Computed values

## C10H2I2O2S2 in P2_1/c, monoclinic, at 1.5 GPa
MS-PBEl results
directionally averaged hole effective mass (harmonic mean): 1.281 m_e

## InS in Pnnm, orthorhombic
mBEEF results
directionally averaged hole effective mass (harmonic mean): 0.598 m_e

## Ga4CdSb4S in R3m, rhombohedral
DFT (r2SCAN) results
directionally averaged hole effective mass (harmonic mean): 0.075 m_e

## TaBiO4 in P-4m2, tetragonal
DFT (r2SCAN) results
directionally averaged hole effective mass (harmonic mean): 0.832 m_e

## Li2GeF6 in R3, rhombohedral
hybrid DFT (HSE06) results
remark: doubtful
directionally averaged hole effective mass (harmonic mean): 7.018 m_e

## Sn2ZrPbO6 in P4mm
SCAN results
directionally averaged hole effective mass (harmonic mean): 0.786 m_e

## Zr4Te3SeH4I4 in R3m
rVV10 results
directionally averaged hole effective mass (harmonic mean): 0.710 m_e

## PtFeHf2Sb2 in I-42d, tetragonal, under biaxial strain of -1.2% in the (001) plane
DFT (r2SCAN) results
directionally averaged hole effective mass (harmonic mean): 1.231 m_e
strain energy: 5.218 meV atom⁻¹
direction-averaged in-plane stress σ_ip (positive for tension): -3.564 GPa

## Hf3Si5C8 in P3m1, trigonal
DFT (r2SCAN) results
remark: doubtful
directionally averaged hole effective mass (harmonic mean): 1.036 m_e

## OsBa2N2 in I4/mmm, tetragonal
DFT (r2SCAN) results
directionally averaged hole effective mass (harmonic mean): 0.470 m_e
isotropic shear modulus μ (Hill approximation): 26.95 GPa
VRH-averaged elastic modulus E: 70.86 GPa
elastic constant C11: 101.5 GPa
elastic constant C12: 40.88 GPa

## MgIn2Se4 in P-42m
DFT (r2SCAN) results
directionally averaged hole effective mass (harmonic mean): 0.446 m_e

## NaYBaSe3 in Cmcm, orthorhombic
DFT-PBEsol results
directionally averaged hole effective mass (harmonic mean): 0.472 m_e

## ZrMnO4 in P21/c
DFT (r2SCAN) results
directionally averaged hole effective mass (harmonic mean): 2.542 m_e
largest local spin magnetic moment μ_spin: 2.796 μB

## Sn2Cu4Ba2SeS5Te2 in P1, triclinic
HLE16 results
directionally averaged hole effective mass (harmonic mean): 1.176 m_e

## SnMg7S6Se2 in P3m1
DFT-PBEsol results
directionally averaged hole effective mass (harmonic mean): 3.394 m_e

## PbZnSeTe in P3m1
WC results
directionally averaged hole effective mass (harmonic mean): 0.370 m_e

## C9H7P3 in P-1, triclinic
r2SCAN+D3(BJ) results
directionally averaged hole effective mass (harmonic mean): 2.052 m_e

## Zn6MgSe5Te2 in R3m, rhombohedral
DFT (r2SCAN) results
directionally averaged hole effective mass (harmonic mean): 0.391 m_e

## ZrHf2Ba2O8 in C2/m, monoclinic
DFT (r2SCAN) results
remark: doubtful
directionally averaged hole effective mass (harmonic mean): 3.120 m_e

## InLi2AgF6 in R3, rhombohedral
DFT (r2SCAN) results
remark: doubtful
directionally averaged hole effective mass (harmonic mean): 6.360 m_e

## Mg4SSe3 in Amm2, orthorhombic, under biaxial strain of +3.6% in the (001) plane
mTASK results
directionally averaged hole effective mass (harmonic mean): 0.788 m_e

## Ba2MnS3 in Pnma
hybrid DFT (HSE06) results
remark: not the ground state
directionally averaged hole effective mass (harmonic mean): 0.695 m_e
largest local spin magnetic moment μ_spin: 4.228 μB
observed: ordered moment = 3.38 μB (orthorhombic Pnma, single crystal, for Mn, 4 K, single-crystal neutron diffraction)

## Hf2N2Se in P6_3/mmc, hexagonal, under biaxial strain of +0.8% in the (0001) plane
MS0 results
directionally averaged hole effective mass (harmonic mean): 0.410 m_e
strain energy: 1.793 meV atom⁻¹
direction-averaged in-plane stress σ_ip (positive for tension): 2.798 GPa

## AgCa2LiCl6 in R3, rhombohedral, under biaxial strain of +2% in the (0001) plane
AM05 results
directionally averaged hole effective mass (harmonic mean): 3.260 m_e
strain energy: 2.472 meV atom⁻¹
direction-averaged in-plane stress σ_ip (positive for tension): 0.815 GPa

## Bi2WO6 in Aea2, -1.5% biaxial strain in the (001) plane
hybrid DFT (HSE06) results
remark: doubtful
directionally averaged hole effective mass (harmonic mean): 4.548 m_e

## Hg2Zn6S7Se in P3m1
WC results
directionally averaged hole effective mass (harmonic mean): 0.471 m_e

## Sn2Ge2SeTe3 in Cm, monoclinic
DFT-PBEsol results
remark: doubtful: the gap is so narrow that the bands may be inverted
directionally averaged hole effective mass (harmonic mean): 0.098 m_e

## CS2 in Pbcn, orthorhombic
EV93 results
directionally averaged hole effective mass (harmonic mean): 1.623 m_e

## AlGa3In4As8 in P-4m2, tetragonal
r2SCAN+rVV10 results
directionally averaged hole effective mass (harmonic mean): 0.085 m_e

## BiSe2 in C2/m, monoclinic, under biaxial strain of +1.5% in the (001) plane, other dimensions fixed
rev-vdW-DF2 results
directionally averaged hole effective mass (harmonic mean): 0.221 m_e
strain energy: 3.944 meV atom⁻¹
direction-averaged in-plane stress σ_ip (positive for tension): 1.512 GPa

## LuLaO3 in P3m1, trigonal
DFT (r2SCAN) results
directionally averaged hole effective mass (harmonic mean): 1.230 m_e

## 1T-Sc2CCl2 in P-3m1
mBEEF results
directionally averaged hole effective mass (harmonic mean): 1.105 m_e